Computed values

When AlB2-type ScB2 [P6/mmm] (-1.6% biaxial strain in the (0001) plane) is calculated with HSE12s, the computed bandgap is 0.00 eV. In experiments on unstrained ScB2 (P6/mmm), the band gap is 0 eV (a metal, no gap).
When AlSb (biaxial ε∥ = +1%, (111) plane) is calculated with r2SCAN meta-GGA, the computed bandgap is 1.41 eV. In the lab, unstrained AlSb (zincblende, F-43m) shows a band gap of 1.65 eV.
We ran r²SCAN+D4 on ordered In₀.₇₅Ga₀.₂₅Sb₀.₂₅As₀.₇₅ [Amm2] (remark: doubtful: the gap is so narrow that the bands may be crossed or inverted) and found that its computed bandgap is 0.06 eV.
We ran HSE06 hybrid DFT on D03-ordered Fe₃Al (under biaxial strain of +2% in the (001) plane, other dimensions fixed) and found that its computed bandgap is 0.00 eV. Experiment gives unstrained Fe3Al (Fm-3m) a band gap of 0 eV (metallic, no gap).
When SrOBr [C2/m] is calculated with ωB97X, the computed bandgap is 10.13 eV.
When MgTiAu₄ [Cmmm] is calculated with r²SCAN+SOC, the computed bandgap is 0.00 eV.
When K₂GeCl₆ [I4/m] is calculated with r2SCAN meta-GGA, the computed bandgap is 2.45 eV.
When CaCuGe [P-6m2] is calculated with HSE06 hybrid DFT, the computed bandgap is 0.00 eV.
When CdBeSeTe [Pmm2] is calculated with revPBE0, the computed bandgap is 2.59 eV.
When GeSi₈C [R3m] (pressure: 8 GPa) is calculated with HSE06 hybrid DFT, the computed bandgap is 0.00 eV.
We ran DD-r²SCANH+SOC on ordered In₀.₂₅Ga₀.₅Al₀.₂₅P [Pm] and found that its computed bandgap is 2.15 eV.
We ran HSE06 hybrid DFT on HfTi₂GeO₈ [Cmmm] (constrained to the HfSn₂GeO₈ lattice) and found that its computed bandgap is 3.26 eV.
We ran TPSSh on CuPF₆ [Fm-3m] and found that its computed bandgap is 2.06 eV.
We ran DFT-LDA on ordered CdSe₀.₂Te₀.₈ [R3m] (constrained to the Hg₅SeTe₄ lattice) and found that its computed bandgap is 0.28 eV. In the lab, unstrained CdSe0.2Te0.8 (alloy, F-43m) shows a band gap of 1.43 eV (photoluminescence).
We ran MS-B86bl on TaMo₅ [P2/m] and found that its computed bandgap is 0.00 eV.
When ScGaAlN₃ [P3m1] (biaxial ε∥ = -1.5%, (0001) plane) is calculated with DSH, the computed bandgap is 2.78 eV.